Simulation summary

At the HISS+SOC level, a (11$\bar{2}$0) slab of Cd$_4$S$_3$Te (R3m, no. 160) (10.6 Å film) shows a calculated band gap E$_g$ of 2.11 eV. At the HSE03 level, FePtNi (C2, no. 5) shows a calculated band gap E$_g$ of 0.00 eV. At the HSE06 level, In$_2$Ga$_7$BN$_{10}$ (P1, no. 1) shows a calculated band gap E$_g$ of 2.41 eV. At the HSE06 level, CaScMg$_4$Cu$_4$ (P$\bar{1}$, no. 2) shows a calculated band gap E$_g$ of 0.00 eV. At the HSE06 level, a (110) slab of MgPt$_8$ (I4/mmm, no. 139) (11.7 Å film) shows a calculated band gap E$_g$ of 0.00 eV. At the r2SCAN level, a (100) slab of SrRhPdP$_2$ (I$\bar{4}$m2, no. 119) (8.3 Å film) shows a calculated band gap E$_g$ of 0.00 eV. At the GAM level, RuInPb (Imma, no. 74) shows a calculated band gap E$_g$ of 0.00 eV. According to PBEsol, Ga2Te3 (Cc) has a calculated band gap E$_g$ of 0.62 eV. In experiments on Ga2Te3 (sphalerite type, F-43m), the band gap is 1.1 eV. At the HSE06 level, ZrTiO$_4$ (C2/m, no. 12) shows a calculated band gap E$_g$ of 4.22 eV. In the lab, ZrTiO4 (alloy, Pbcn) shows a band gap of 3.65 eV (diffuse reflectance at room temperature). According to r²SCAN+D3(BJ), Ca$_3$N$_2$ (P$\bar{3}$m1, no. 164) has a calculated band gap E$_g$ of 2.19 eV. In experiments on Ca3N2 (α, anti-bixbyite, Ia-3), the band gap is 1.55 eV. According to PBEsol, a (101) slab of VCo$_4$Al$_5$ (P4/mmm, no. 123) (11.0 Å film) has a calculated band gap E$_g$ of 0.00 eV. According to HSE06, a (10$\bar{1}$1) slab of CoNi (R$\bar{3}$m, no. 166) (8.5 Å film) has a calculated band gap E$_g$ of 0.00 eV. At the optB88-vdW level, MoGe (P2$_1$3, no. 198) shows a calculated band gap E$_g$ of 0.00 eV. According to HSE06, TaPd$_2$Zn (P4/mmm, no. 123) has a calculated band gap E$_g$ of 0.00 eV. At the HISS level, the (11-20) surface of AuSn2Sb (R-3m) (6.3 Å film) shows a calculated band gap E$_g$ of 0.00 eV. At the HSE06 level, CuAg3In4Te8 (R3m) shows a calculated band gap E$_g$ of 0.00 eV.